DFT results

Crystal	Symmetry	System	Method	Cell volume per atom [Å3/atom]	lab value
wolframite-type ScTaO4	-	-	r²SCAN+D3(BJ)	12	-
Ge2Bi2Te5	R3m	-	rev-vdW-DF2	33	-
ZrTi5N6	P-3m1	-	PET-OMAD-S (machine-learned potential)	10	-
ordered Au5Sn0.5Ge0.5	P-1	-	DFT-r2SCAN	18	-
BaTiPb2O6	P4mm	-	DFT-r2SCAN	15	-
LiNbO3	P4mm	-	DFT-PBEsol	12	LiNbO3 (R3c): volume = 10.55 Å³/atom (diffraction)
Sc2HgAl	P4/mmm	-	SOGGA	20	-
SrCaCdGa	F-43m	-	DFT (LDA)	26	-
Hf5Ag	P4/mmm	-	DFT-HSE06	22	-
Co2PtNi	I4/mmm	(100)-plane biaxial strain: -3%	EAM (force field)	12	-
B27 TiSi	-	(100)-plane biaxial strain: +1.6%	vdW-DF2	16	-
MgCd2Zn3O6	R3	-	DFT-PBEsol	13	-
NaLiAg2HfS4	P-42m	(001)-plane biaxial strain: +2%	SCAN	25	-
BP	Fm-3m	-	vdW-DF3-opt2	10	BP (F-43m): volume = 11.77 Å³/atom (diffraction)
Tl2CdZnF6	P4/mmm	-1.2% biaxial strain in the (001) plane	DFT-r2SCAN	15	-
In4AsPSb2	I-4	+2% uniaxial strain along [001]	DFT-PBEsol	31	-